DFT results

| crystal | space group | system | method | remark | theoretical direct gap E_g,dir [eV] | measured |
|---|---|---|---|---|---|---|
| TiGe3O8 | C2/m | on the lattice of TiSi3O8 | hybrid DFT (HSE06) | - | 4.285 | - |
| B3PAs2 | Imm2 | - | GLLB-SC | - | 2.358 | - |
| monoclinic Hf2SiN4 | Cc, No. 9 | - | DFT-PBE | - | 2.523 | - |
| monoclinic HfSn3O8 | P2, No. 3 | - | HSEsol | - | 3.601 | - |
| 4H-SiC | - | under 5 GPa | GW (G0W0 from PBEsol) | - | 4.291 | SiC (3C, F-43m) at ambient pressure: smallest direct gap = 6.0 eV (298 K) |
| monoclinic LiCuO2 | C2/m, No. 12 | under 10 GPa | DFT-PBEsol | doubtful | 0.705 | - |
| trigonal Sb2AlP2As | P3m1, No. 156 | - | GW (G0W0 from PBE) | - | 1.430 | - |
| CdZnGa4O8 | F-43m | - | TPSS | - | 2.033 | - |
| PbBeSSe | P63mc | - | HSE06@PBE | - | 2.327 | - |
| hexagonal ordered Sn0.5Si0.5O2 | P6_3, No. 173 | - | hybrid DFT (HSE06) | - | 4.851 | - |
| rhombohedral ordered In0.5Ga1.5O3 | R3, No. 146 | - | DFT-PBE | - | 2.584 | In0.5Ga1.5O3 (alloy, monoclinic beta-Ga2O3 type (dominant), C2/m): band gap = 4.55 eV (film) |
| orthorhombic ordered Hg0.25Cd0.75S0.5Se0.5 | Pmm2, No. 25 | - | PBEsol+D3(BJ) | - | 0.461 | - |
| In3PAs2 | I-4m2 | - | hybrid DFT (HSE06) | - | 0.740 | In3PAs2 (alloy, F-43m): band gap = 0.7 eV (0 K, transmission edge and photoluminescence) |
| cubic RuTe2 | - | - | DFT (r2SCAN) | - | 0.514 | - |
| SnSb2Te4 | - | ultrathin sheet, biaxial in-plane strain ε = +1.5% | GLLB-SC | - | 1.207 | - |
| hexagonal CaFCl | P6_3/mmc, No. 194 | uniaxially strained by +1.5% along [1-100] | HSE06@PBE | - | 7.163 | - |
| ScInN2 | C2/m | +2.25% shear strain between [001] and [010] | HSEsol | - | 2.527 | - |
| trigonal TiO2 | P3_121, No. 152 | - | HSEsol | - | 5.057 | TiO2 (anatase, I41/amd): smallest direct gap = 3.5 eV |
| GeBi2Sb2I2 | R-3m | - | r2SCAN+rVV10 | - | 0.206 | - |
| GaS | - | ultrathin sheet, +1.5% in-plane uniaxial strain perpendicular to the shortest lattice vector, other dimensions fixed | HSE06@PBE | - | 3.655 | - |
| rhombohedral ordered CdAl0.5In1.5O4 | R-3m, No. 166 | (0001) plane strained biaxially by +3.6% | rSCAN | - | 1.236 | - |
| trigonal HgZn2SeTe2 | P3m1, No. 156 | - | B3LYP | - | 0.824 | - |
| hexagonal Al3Ta3N8 | P-6, No. 174 | under 5 GPa | DFT-PBE | - | 1.671 | - |
| tetragonal ScSn2NbO6 | P4/mmm, No. 123 | - | hybrid DFT (HSE06) | - | 1.919 | - |
| pyrite-type CdSe2 | Pa-3 | - | GLLB-SC | - | 1.525 | - |
| rhombohedral BaSc2B2O7 | R32, No. 155 | - | DFT-PBEsol | - | 4.272 | - |
| FeOCl-type ZrNBr | - | lattice parameters set to ZrNI values | PBE0@PBE | - | 3.724 | - |
| monoclinic Mg5ZnO6 | C2/m, No. 12 | uniaxially strained by -3.6% along [100] | PW91 | - | 4.174 | - |
| ordered W0.5Mo0.5O3 | - | ultrathin sheet, biaxial in-plane strain ε = -0.75% | HSE03 | - | 2.969 | - |
| orthorhombic ordered In0.5Al0.5P0.5As0.5 | Pmm2, No. 25 | uniaxial ε_[100] = +2%, ε_⊥ = 0 | hybrid DFT (HSE06) | - | 1.772 | - |
| wurtzite AlSb | P63mc | - | GW (G0W0 from PBEsol) | - | 1.556 | AlSb (F-43m): smallest direct gap = 2.22 eV |
| orthorhombic ordered Li4Si0.5Ge0.5O4 | Amm2, No. 38 | uniaxially strained by +1% along [010] | hybrid DFT (HSE06) | - | 6.256 | - |